Computed values

With DSH, we obtain for SrCdBiF (P4/nmm, tetragonal) (+2% uniaxial strain along [110], other dimensions held) a calculated smallest direct gap of 0.992 eV. With HSE06 hybrid DFT, we obtain for Al6TeO12 (R-3) a calculated smallest direct gap of 5.689 eV, a hole mass (harmonic mean over directions) of 1.146 m_e, a shear modulus (Hill average) of 123.9 GPa, a Young's modulus (Hill average) of 316.7 GPa, an elastic constant C11 of 406.7 GPa and an elastic constant C12 of 142.3 GPa. Calculations on NaTlI$_2$ (R3m, rhombohedral) with HSE06 hybrid DFT yield a calculated smallest direct gap of 3.351 eV. With HSE06 hybrid DFT, we obtain for AlB$_2$P$_2$Sb (P3m1, trigonal) a calculated smallest direct gap of 1.326 eV and a hole mass (harmonic mean over directions) of 0.281 m_e. With DFT-LDA, we obtain for SrC$_2$-II a calculated smallest direct gap of 2.346 eV. Calculations on CsKRb2Mg4P4 (I4mm) with r2SCAN meta-GGA yield a calculated smallest direct gap of 2.141 eV. Calculations on ordered Cd$_{0.5}$Zn$_{0.5}$Se (I$\bar{4}$2d, tetragonal) with M06 yield a calculated smallest direct gap of 2.382 eV. Experiment gives Cd0.5Zn0.5Se (alloy, F-43m) a band gap of 2.1 eV (experimental value quoted from Adachi's 2009 compilation). Calculations on In$_3$P$_2$Sb (Cm, monoclinic) with HISS yield a calculated smallest direct gap of 0.595 eV and a hole mass (harmonic mean over directions) of 0.153 m_e. Calculations on WSSe (P$\bar{3}$m1, trigonal) (-0.8% biaxial strain in the (0001) plane) with HSE06+D3(BJ) yield a calculated smallest direct gap of 2.238 eV. In the lab, WSSe (alloy, P63/mmc) shows an optical gap of 1.77 eV (1 layer, micro-photoluminescence peak). With r2SCAN0, we obtain for Mg$_2$AgInSe$_4$ (I$\bar{4}$2m, tetragonal) (at 3 GPa) a calculated smallest direct gap of 3.283 eV. Calculations on ZnTe (R$\bar{3}$m, rhombohedral) with HSE12 yield a calculated smallest direct gap of 1.992 eV. Measurements on ZnTe (zincblende, F-43m) find a band gap of 2.28 eV (300 K). Calculations on Ge3SiO8 (R-3) with HSE06 hybrid DFT yield a calculated smallest direct gap of 3.643 eV. Calculations on ordered BeHg$_2$Te$_{0.5}$Se$_{2.5}$ (Cm, monoclinic) (-4.5% biaxial strain in the (001) plane, other dimensions held) with PBE0 yield a calculated smallest direct gap of 1.841 eV. With DFT-LDA, we obtain for half-Heusler TaPtGa a calculated smallest direct gap of 0.895 eV. With LDA (VWN), we obtain for anatase-type TaNO (-4.5% biaxial strain in the (001) plane) a calculated smallest direct gap of 2.149 eV. In the lab, unstrained TaNO (C2/m) shows a smallest direct gap of 2.59 eV (powder, optical). Calculations on Sr$_2$GeO$_4$ (P2$_1$/m, monoclinic) (at 4 GPa) with r2SCANh yield a calculated smallest direct gap of 5.514 eV. With TPSSh, we obtain for ordered Ga$_{0.75}$Al$_{0.25}$As$_{0.5}$Sb$_{0.5}$ (Pmm2, orthorhombic) (-0.8% biaxial strain in the (100) plane) a calculated smallest direct gap of 0.814 eV. Calculations on AlBAs$_2$ (P$\bar{4}$m2, tetragonal) (-2% biaxial strain in the (100) plane) with HSE12s yield a calculated smallest direct gap of 0.912 eV. Calculations on ordered In$_{0.25}$Ga$_{0.75}$Te$_{0.75}$Se$_{0.25}$ (P3m1, trigonal) (+0.75% biaxial strain in the (0001) plane) with r2SCAN+rVV10 yield a calculated smallest direct gap of 0.766 eV. With HISS+SOC, we obtain for AgGaCl$_3$Br (P1, triclinic) a calculated smallest direct gap of 5.259 eV. Calculations on LiBaAs (P$\bar{6}$m2, hexagonal) with PBE0@PBE yield a calculated smallest direct gap of 1.869 eV. With WC, we obtain for Cs2CaMgSb2 (P-4m2) a calculated smallest direct gap of 1.225 eV. Calculations on CaMg2PAs (P3m1) with HSE12s yield a calculated smallest direct gap of 2.817 eV. Calculations on Sn$_2$HfSiO$_6$ (R3, rhombohedral) (-3% biaxial strain in the (0001) plane) with evGW0@r2SCAN yield a calculated smallest direct gap of 4.808 eV. With DFT (PBEsol), we obtain for ordered Mg$_{0.5}$Cd$_{0.5}$S$_{0.5}$Te$_{0.5}$ (R3m, rhombohedral) (+1% biaxial strain in the (0001) plane) a calculated smallest direct gap of 0.798 eV. With evGW0@r2SCAN, we obtain for RbKTe (P4/nmm, tetragonal) a calculated smallest direct gap of 3.670 eV. With r2SCAN meta-GGA, we obtain for H4NF (P-43m) (+1.5% shear strain between [110] and [001]) a calculated smallest direct gap of 7.361 eV. With DFT (PBEsol), we obtain for Rb$_2$AuCuS$_2$ (C2/m, monoclinic) a calculated smallest direct gap of 1.362 eV. With r2SCAN meta-GGA, we obtain for AuCuS (Cmcm) (remark: doubtful: the gap is so narrow that the bands may be crossed or inverted) a calculated smallest direct gap of 0.445 eV. With HISS, we obtain for RbNa$_2$SbO$_4$ (I$\bar{4}$2m, tetragonal) (+2% biaxial strain in the (001) plane) a calculated smallest direct gap of 5.279 eV. Calculations on KAlSeTe (I2$_1$2$_1$2$_1$, orthorhombic) with DD-r2SCANH yield a calculated smallest direct gap of 4.157 eV. With revTPSS, we obtain for BiAsTe$_2$S (P2/m, monoclinic) (on the lattice of BiSbTe2S) a calculated smallest direct gap of 0.262 eV.